Computed values

Compound & Space group & Case & Method & Remark & Result & expt. \\
\hline
AgCu$_{3}$Ga$_{2}$ & P3m1 & - & r²SCAN-L & - & average volume per atom 14.3 A^3/atom & - \\
NaBa$_{4}$B$_{3}$N$_{6}$ & Im-3m & - & r2SCAN meta-GGA & - & average volume per atom 17.7 A^3/atom & volume 17.72 Å³/atom (diffraction) \\
ordered Mo$_{0.5}$W$_{0.5}$TiSiGe$_{3}$ & C2 & - & r2SCAN meta-GGA & - & average volume per atom 15.0 A^3/atom & - \\
K3RbGe2As4 & Cm & +1% uniaxial strain along [100] & r2SCAN meta-GGA & - & longest Rb–neighbour distance in the first coordination sphere 3.643 Å; average transverse strain -0.231 % & - \\
Na2CN2 & C2/m & - & HSE06 hybrid DFT & - & computed lowest direct band-gap energy E$_{dir}$ 4.711 eV & - \\
Hf2ZrSe4Te2 & P3m1 & at 1 GPa & rVV10 & - & electronic density of states near the Fermi level (within about 0.2 eV) 0.231 states/eV per atom & - \\
V2Tl & I4/mmm & - & HSE06 hybrid DFT & - & average volume per atom 16.1 A^3/atom & - \\
Zr$_{2}$RuSi$_{2}$ & Immm & -0.5% strain applied along the [001] axis & HSE06 hybrid DFT & without LO-TO splitting & highest optical phonon frequency at Γ 439 cm-1 & - \\